First-principles data

With OFR2, we obtain for monoclinic SrPdAl$_2$ (P2$_1$/m, monoclinic) a density of states within about 0.4 eV of the Fermi level of 0.462 states/eV per atom.
With r²SCAN, we obtain for monoclinic La$_6$As$_2$SbBi$_3$ (C2/m, monoclinic) a density of states within about 0.4 eV of the Fermi level of 0.137 states/eV per atom.
With r2SCAN+rVV10, we obtain for trigonal TaPt$_4$SSe$_9$ (P3m1, trigonal) a density of states within about 0.4 eV of the Fermi level of 0.207 states/eV per atom.
Calculations on MnFe2Sn (P4/mmm) with optB86b-vdW yield a density of states within about 0.4 eV of the Fermi level of 1.022 states/eV per atom, a spin polarisation near the Fermi level of -1.04 % and a largest spin moment on one atom of 2.748 μB.
Calculations on monoclinic MnBPb (P2$_1$/m, monoclinic) (parallel magnetic moments) with HSE12s yield a density of states within about 0.4 eV of the Fermi level of 0.315 states/eV per atom, a spin polarisation near the Fermi level of -5.77 % and a largest spin moment on one atom of 3.668 μB.
With r²SCAN, we obtain for PdAgCuO4 (Imma) (-0.5% biaxial strain in the (001) plane) a density of states within about 0.4 eV of the Fermi level of 0.429 states/eV per atom, an energy relative to the unstrained cell of 0.314 meV/atom and a mean in-plane stress, positive in tension of -0.684 GPa.
Calculations on PtTiNb2S8 (P3m1) (at 4.5 GPa) with SG4 yield a density of states within about 0.4 eV of the Fermi level of 0.382 states/eV per atom.
With LDA, we obtain for cubic HgSnBi$_2$ (Fm$\bar{3}$m, cubic) a density of states within about 0.4 eV of the Fermi level of 0.557 states/eV per atom.
With PBEsol, we obtain for orthorhombic Au$_4$Sn$_2$BiSb (Fmmm, orthorhombic) a density of states within about 0.4 eV of the Fermi level of 0.465 states/eV per atom.
With optB88-vdW, we obtain for monoclinic Ge$_2$SbTe$_2$Se (Pm, monoclinic) a density of states within about 0.4 eV of the Fermi level of 0.262 states/eV per atom.
Calculations on tetragonal CrPd$_2$Ni (I$\bar{4}$m2, tetragonal) with TASK yield a density of states within about 0.4 eV of the Fermi level of 1.060 states/eV per atom, a spin polarisation near the Fermi level of -25.95 % and a largest spin moment on one atom of 3.622 μB.
Calculations on monoclinic W$_4$Te$_7$S (Pm, monoclinic) (under biaxial strain of -1.5% in the (001) plane) with HSEsol yield a density of states within about 0.4 eV of the Fermi level of 0.133 states/eV per atom.
With HISS, we obtain for orthorhombic NbCo$_6$Cu$_5$ (Cmmm, orthorhombic) (remark: doubtful: it relaxed to a cell whose proportions differ from the given one's by over 8%) a density of states within about 0.4 eV of the Fermi level of 0.288 states/eV per atom, a spin polarisation near the Fermi level of -6.71 % and a largest spin moment on one atom of 1.945 μB.
With PBEsol, we obtain for Co6PtPd (Cm) a density of states within about 0.4 eV of the Fermi level of 1.115 states/eV per atom, a spin polarisation near the Fermi level of -62.50 % and a largest spin moment on one atom of 1.787 μB.
With HSE06, we obtain for Pd2SnSb (Amm2) (remark: doubtful) a density of states within about 0.4 eV of the Fermi level of 0.298 states/eV per atom.
With r²SCAN, we obtain for tetragonal K$_3$NiO$_2$ (P4$_2$/mnm, tetragonal) (under biaxial strain of -1% in the (110) plane) (remark: doubtful: the average over energy may be far from the value at the Fermi level itself, and can even change the other way) a density of states within about 0.4 eV of the Fermi level of 0.467 states/eV per atom.
With SOGGA11, we obtain for cubic Hf$_3$NbRh$_{12}$ (Im$\bar{3}$m, cubic) (external pressure of 8 GPa) a density of states within about 0.4 eV of the Fermi level of 0.803 states/eV per atom.
Calculations on orthorhombic CsUAuTe$_3$ (Cmcm, orthorhombic) (under biaxial strain of +1.2% in the (010) plane) with PBEsol yield a density of states within about 0.4 eV of the Fermi level of 1.067 states/eV per atom, a spin polarisation near the Fermi level of 99.12 %, a largest spin moment on one atom of 2.053 μB, an energy relative to the unstrained cell of 1.679 meV/atom and a mean in-plane stress, positive in tension of 0.648 GPa.
With AM05, we obtain for orthorhombic Zr$_3$Ni$_4$Si$_3$Ge (Imm2, orthorhombic) (under biaxial strain of -3% in the (001) plane) a density of states within about 0.4 eV of the Fermi level of 0.402 states/eV per atom.
With HSE06, we obtain for monoclinic Ca$_2$Sc$_3$O$_6$ (C2/m, monoclinic) a density of states within about 0.4 eV of the Fermi level of 0.217 states/eV per atom.
Calculations on monoclinic NbNi$_3$ (P2$_1$/m, monoclinic) with r²SCAN yield a density of states within about 0.4 eV of the Fermi level of 0.541 states/eV per atom.
With r²SCAN, we obtain for orthorhombic SrPdFeAs$_2$ (F222, orthorhombic) (+2.4% strain along [001], no Poisson relaxation) a density of states within about 0.4 eV of the Fermi level of 0.514 states/eV per atom, a largest spin moment on one atom of 2.931 μB, an energy relative to the unstrained cell of 2.123 meV/atom and a uniaxial stress, positive in tension of 1.497 GPa.
Calculations on TiNb3S8 (P-3m1) (-2% biaxial strain in the (0001) plane) with GFN1-xTB (tight binding) (remark: doubtful: the cell isn't fully relaxed) yield a density of states within about 0.4 eV of the Fermi level of 0.952 states/eV per atom, an energy relative to the unstrained cell of 6.495 meV/atom and a mean in-plane stress, positive in tension of -2.754 GPa.
Calculations on VW3Se5Te3 (P3m1) with r2SCAN+rVV10 yield a density of states within about 0.4 eV of the Fermi level of 0.461 states/eV per atom, a spin polarisation near the Fermi level of 23.06 % and a largest spin moment on one atom of 1.504 μB.
With LDA, we obtain for UAs2 (Pnma) (+3.6% biaxial strain in the (100) plane) a density of states within about 0.4 eV of the Fermi level of 2.096 states/eV per atom, a spin polarisation near the Fermi level of 75.70 % and a largest spin moment on one atom of 1.728 μB. Experimentally, unstrained UAs2 (P4/nmm) has an ordered moment of 1.61 μB (for U).
Calculations on tetragonal AgIn$_5$ (I4/mcm, tetragonal) (external pressure of 3 GPa) with LDA (remark: doubtful) yield a density of states within about 0.4 eV of the Fermi level of 0.361 states/eV per atom.
With optB86b-vdW, we obtain for orthorhombic Ta$_3$Co$_4$Ge$_4$ (Immm, orthorhombic) a density of states within about 0.4 eV of the Fermi level of 0.597 states/eV per atom.
Calculations on monoclinic Ba$_5$YC$_6$ (C2/m, monoclinic) (in the Ba$_5$YO$_6$ lattice) with PBEsol yield a density of states within about 0.4 eV of the Fermi level of 1.028 states/eV per atom.
Calculations on hexagonal Y$_3$IrCuNiAl$_3$ (P$\bar{6}$, hexagonal) with HSE06 yield a density of states within about 0.4 eV of the Fermi level of 0.612 states/eV per atom.
Calculations on monoclinic Pt$_5$Ge (C2/m, monoclinic) with r²SCAN yield a density of states within about 0.4 eV of the Fermi level of 0.740 states/eV per atom.
Calculations on trigonal Hf$_3$TaS$_2$Se$_4$Te$_2$ (P3m1, trigonal) with vdW-DF2 yield a density of states within about 0.4 eV of the Fermi level of 0.474 states/eV per atom.
With r²SCAN, we obtain for monoclinic Ag$_4$PbGeS$_6$ (Cm, monoclinic) (external pressure of 8 GPa) a density of states within about 0.4 eV of the Fermi level of 0.237 states/eV per atom.